Computed values

Cd3Zn3S2Te4 (space group Cm), +1.5% biaxial strain in the (001) plane, other dimensions held by LC-ωPBE -> calculated smallest direct gap 5.873 eV
ordered MnS<sub>0.8</sub>Se<sub>0.2</sub> (space group Cm, No. 8), on the lattice of Cd5S4Se by PBEsol -> largest spin moment on one atom 4.464 μB
weberite Sr<sub>2</sub>Sb<sub>2</sub>O<sub>7</sub> by LDA -> calculated smallest direct gap 1.978 eV
ordered Sn<sub>0.4</sub>Si<sub>0.5</sub>Ge<sub>0.1</sub> (space group Imm2, No. 44) by PBEsol -> density of states within about 0.4 eV of the Fermi level 0.108 states/eV per atom, shear modulus (Hill average) 36.81 GPa, Young's modulus (Hill average) 92.63 GPa, highest zone-centre vibration of the computed cell 415.5 cm⁻¹, energy of mixing from Sn2Si3 and Sn2Ge3 in the Imm2 structure 3.556 meV/atom, Poisson's ratio (Hill average) 0.258
Hf4CuGeC2 (space group P-6m2) by PET-OMAD-S (machine-learned potential) -> elastic constant C44 66.96 GPa, Poisson's ratio (Hill average) 0.284
2H-SiC (space group P6<sub>3</sub>mc, No. 186) by PBEsol+D3(BJ) -> mean electronic relative permittivity 7.128, long-wavelength refractive index (mean over directions) 2.670, birefringence (extraordinary less ordinary index) 0.070 [measured: electronic permittivity = 6.84 (2H, along c), refractive index = 2.6686 (2H, at 500 nm); SiC (6-layer polytype, P63mc): size of the birefringence = 0.043 (at 589 nm, Thibault's sodium-light value)]
ordered GaAs<sub>0.8</sub>Sb<sub>0.2</sub> (space group Cm, No. 8) by r²SCAN -> calculated band gap 0.6 eV
2H-WSe2 (space group P63/mmc) by DD-PBE0 -> calculated band gap 1.4 eV [measured: band gap = 1.2 eV (n-type)]
Sr<sub>2</sub>ZnAl<sub>6</sub> (space group C2/m, No. 12), on the lattice of Ca2ZnAl6 by HISS -> density of states within about 0.2 eV of the Fermi level 0.276 states/eV per atom
TaGe<sub>2</sub> (space group P6<sub>2</sub>22, No. 180) by PBEsol -> volume 16 Å³ per atom [measured: volume = 15.79 Å³/atom (diffraction)]
Cu<sub>2</sub>CdSnS<sub>2</sub>Te<sub>2</sub> (space group Fmm2, No. 42), at 2 GPa by HSE06 -> calculated smallest direct gap 0.620 eV
RbLi2OCl (space group P4/mmm, no. 123) by HSE06 -> calculated band gap 3.5 eV
Ca2AgCd (space group Fm-3m) by PBEsol -> energy of formation -0.3 eV per atom
ordered MoGe<sub>0.25</sub>Si<sub>1.75</sub> (space group Pmm2, No. 25) by HSE06 -> density of states within about 0.4 eV of the Fermi level 0.062 states/eV per atom
ordered In<sub>0.25</sub>Ga<sub>0.75</sub>P<sub>0.25</sub>Sb<sub>0.75</sub> (space group P3m1, No. 156), -2% uniaxial strain along [1-100] by PBEsol+D3(BJ) -> calculated band gap 0.0 eV
WCu<sub>4</sub>Al<sub>3</sub> (space group P4/mmm, No. 123) by r²SCAN -> lattice constant a 2.784 Å, lattice constant c 13.42 Å, density 8.286 g/cm³, mean distance to the nearest neighbour 2.557 Å